Computed values

hexagonal Ba3AlPO7 (space group P63mc); DFT-r2SCAN; volume: 18 Å³/atom
tetragonal Al3PAs2 (space group I-4m2), with the lattice vectors of Ga3PAs2; DFT-PBE; calculated band gap: 1.5 eV
trigonal ordered Hf1.5Zr1.5Al3C5 (space group P3m1), +1.5% (11-20) biaxial strain; DFT-r2SCAN; lattice constant a: 3.363 Å; lattice constant c: 27.89 Å; density: 6.705 g/cm³; mean distance to the nearest neighbour: 2.147 Å; shortest distance from Zr to its first shell of neighbours: 2.307 Å; longest distance from Zr to its first shell of neighbours: 2.548 Å
cubic TlBi (space group Pm-3m); DFT (LDA); density of states within about 0.2 eV of the Fermi level: 0.596 states/eV per atom
SiSn (space group P-3m1); DFT-PBE (remark: without LO-TO splitting); highest zone-center phonon frequency: 366 cm-1
tetragonal In2AuAlSb4 (space group P-4m2); MACE-MPA-0 (machine-learned potential); lowest optical phonon at the zone centre (negative if imaginary): 33.63 cm⁻¹
trigonal ordered Sn0.375Si0.625 (space group P3m1); GFN1-xTB (tight binding) (remark: without LO-TO splitting); highest zone-center phonon frequency: 485 cm-1
LaLuS3 (space group P3m1); GW (G0W0 from PBE) (remark: doubtful); calculated band gap: 3.1 eV
tetragonal PNbS4 (space group I-4), +2% (001) biaxial strain; DFT-r2SCAN; energy relative to the unstrained cell: 0.752 meV/atom; mean in-plane stress, positive in tension: 0.233 GPa
TiSn2S6, 2D sheet; RPBE; ionization energy: 6.3 eV
wurtzite CuCl (space group P63mc), +3% (0001) biaxial strain; PET-OMat-S (machine-learned potential) (remark: without LO-TO splitting); highest zone-center phonon frequency: 242 cm-1; vs experiment: unstrained CuCl (F-43m): highest zone-centre phonon 166 cm⁻¹ (4.2 K, inelastic neutron scattering)
cubic CsCaH3 (space group Pm-3m), +2% (111) biaxial strain; DFT-PBEsol; mean electron effective mass: 0.45 m_e